First-principles data

chalcopyrite AgFeSe2 (I-42d) by r2SCAN+rVV10 -> density ρ 5.66 g/cc, atomisation energy per atom 3.66 eV per atom
cubic Rb2LiCoF6 (Fm-3m) by r2SCAN+U -> density ρ 4.28 g/cc, energy above the lowest-energy combination of other phases -9 meV atom⁻¹
Ag2O3 (Fdd2), no spin by r2SCAN+D4 -> density ρ 7.12 g/cc; vs expt.: Ag2O3 (Fdd2): density 7.084 g/cm³
orthorhombic KLiSe3 (Cmc2_1) by r2SCAN+rVV10 -> density ρ 3.71 g/cc, energy above the lowest-energy combination of other phases 101 meV atom⁻¹, atomisation energy per atom 2.94 eV per atom
monoclinic Sr2HgMoO6 (P2_1/c) by r²SCAN -> density ρ 6.63 g/cc, energy above the lowest-energy combination of other phases 115 meV atom⁻¹, atomisation energy per atom 4.96 eV per atom
monoclinic CuAuCl4 (C2/c) by optB86b-vdW -> density ρ 4.39 g/cc
monoclinic ScSF (C2/m) by r2SCAN+D4 -> density ρ 3.02 g/cc
tetragonal Hf2IrSi2 (P4/mbm) by PBEsol -> density ρ 12.61 g/cc, Fermi-level density of states 0.45 per eV per atom
SrO (P63/mmc) by r2SCAN+rVV10 -> density ρ 5.09 g/cc, energy above the lowest-energy combination of other phases 32 meV atom⁻¹, atomisation energy per atom 5.41 eV per atom; vs expt.: SrO (Fm-3m): cohesive energy 5.18 eV per atom (with the zero-point motion left in, extrapolated to 0 K, from enthalpies of formation and atomisation); SrO (rock-salt, Fm-3m): density 5.1 g/cm³
tetragonal NaZnSi (P4/nmm) by r²SCAN -> density ρ 3.29 g/cc, energy above the lowest-energy combination of other phases 86 meV atom⁻¹, atomisation energy per atom 2.40 eV per atom, Fermi-level density of states 0.38 per eV per atom
tetragonal YMgSn (I4/mmm) by r²SCAN -> density ρ 5.02 g/cc, energy above the lowest-energy combination of other phases -66 meV atom⁻¹, atomisation energy per atom 3.71 eV per atom, Fermi-level density of states 0.33 per eV per atom
Sr2FeH5F (I4mm) by r2SCAN+rVV10 -> density ρ 4.21 g/cc, energy above the lowest-energy combination of other phases 103 meV atom⁻¹, atomisation energy per atom 3.44 eV per atom
monoclinic HgPO3Br (P2_1) by r2SCAN+rVV10 -> density ρ 5.57 g/cc, energy above the lowest-energy combination of other phases 19 meV atom⁻¹, atomisation energy per atom 3.95 eV per atom
tetragonal tellurium dioxide (TeO2) (P-42_1m) by r²SCAN -> density ρ 5.00 g/cc, energy above the lowest-energy combination of other phases 6 meV atom⁻¹, atomisation energy per atom 3.70 eV per atom; vs expt.: TeO2 (P41212): cohesive energy 3.57 eV per atom (heats of formation); TeO2 (paratellurite, P41212): density 5.9 g/cm³ (single crystal, 293 K)
tetragonal La2BeCO (I4mm) by r2SCAN+rVV10 -> density ρ 6.19 g/cc, atomisation energy per atom 5.84 eV per atom, Fermi-level density of states 0.487 per eV per atom
monoclinic Ca3Rh2O6 (C2/m) by r²SCAN -> density ρ 4.84 g/cc, energy above the lowest-energy combination of other phases 45 meV atom⁻¹, atomisation energy per atom 5.29 eV per atom
tetragonal CaPbPoTe (P4/mmm) by r2SCAN+rVV10 -> density ρ 7.05 g/cc, energy above the lowest-energy combination of other phases 40 meV atom⁻¹, atomisation energy per atom 3.66 eV per atom
rhombohedral Zr3B4C (R-3m) by r²SCAN -> density ρ 6.21 g/cc, energy above the lowest-energy combination of other phases 29 meV atom⁻¹, atomisation energy per atom 7.20 eV per atom, Fermi-level density of states 0.10 per eV per atom
hexagonal lithium iodate by r2SCAN+D4 -> density ρ 4.63 g/cc, energy above the lowest-energy combination of other phases -63 meV atom⁻¹; vs expt.: density 4.5 g/cm³ (α, hexagonal, 293 K)
trigonal MgTi2N2 (P-3m1) by r²SCAN -> density ρ 4.21 g/cc, energy above the lowest-energy combination of other phases 344 meV atom⁻¹, atomisation energy per atom 5.34 eV per atom, Fermi-level density of states 0.67 per eV per atom
CsZnCl3 (Amm2) by r²SCAN -> density ρ 3.49 g/cc, energy above the lowest-energy combination of other phases 24 meV atom⁻¹, atomisation energy per atom 2.99 eV per atom
trirutile-type lithium hexafluorotitanate by r²SCAN -> density ρ 3.08 g/cc, energy above the lowest-energy combination of other phases -52 meV atom⁻¹, atomisation energy per atom 4.96 eV per atom
monoclinic Li3(N3)Br2 (C2) by r²SCAN -> density ρ 2.44 g/cc
cubic RhIrP (F-43m) by r²SCAN -> density ρ 12.84 g/cc, energy above the lowest-energy combination of other phases -5 meV atom⁻¹, atomisation energy per atom 5.98 eV per atom, Fermi-level density of states 0.27 per eV per atom
orthorhombic Al5SbAs4 (Imm2) by r2SCAN+rVV10 -> density ρ 3.87 g/cc, energy above the lowest-energy combination of other phases 18 meV atom⁻¹, atomisation energy per atom 3.89 eV per atom
Pb2Al2O5 (C2/c) by r²SCAN -> density ρ 6.48 g/cc, energy above the lowest-energy combination of other phases 98 meV atom⁻¹, atomisation energy per atom 5.30 eV per atom; vs expt.: Pb2Al2O5 (cubic): density 6.65 g/cm³
La3Mo2N6 (I4/mmm) by r²SCAN -> density ρ 7.19 g/cc, energy above the lowest-energy combination of other phases 53 meV atom⁻¹, atomisation energy per atom 5.96 eV per atom, Fermi-level density of states 0.38 per eV per atom
CaTaO3(OH) (Pc) by r²SCAN -> density ρ 5.96 g/cc, energy above the lowest-energy combination of other phases 7 meV atom⁻¹, atomisation energy per atom 6.22 eV per atom
CsSnIF2 (Cm) by r²SCAN -> density ρ 4.33 g/cc, energy above the lowest-energy combination of other phases 26 meV atom⁻¹, atomisation energy per atom 3.53 eV per atom
orthorhombic SnGeS3 (Ima2) by r2SCAN+rVV10 -> density ρ 4.02 g/cc, atomisation energy per atom 3.71 eV per atom; vs expt.: SnGeS3 (monoclinic, P21/c): density 3.879 g/cm³ (calculated from X-ray cell)
tetragonal Pa3Ir (I-42m) by r²SCAN -> density ρ 15.96 g/cc, energy above the lowest-energy combination of other phases 34 meV atom⁻¹, atomisation energy per atom 7.01 eV per atom, Fermi-level density of states 1.54 per eV per atom
alpha-cesium chloride by r2SCAN+rVV10 -> density ρ 4.10 g/cc, energy above the lowest-energy combination of other phases -361 meV atom⁻¹, atomisation energy per atom 3.39 eV per atom; vs expt.: density 3.97 g/cm³ (288 to 298 K), cohesive energy 151.3 kcal/mol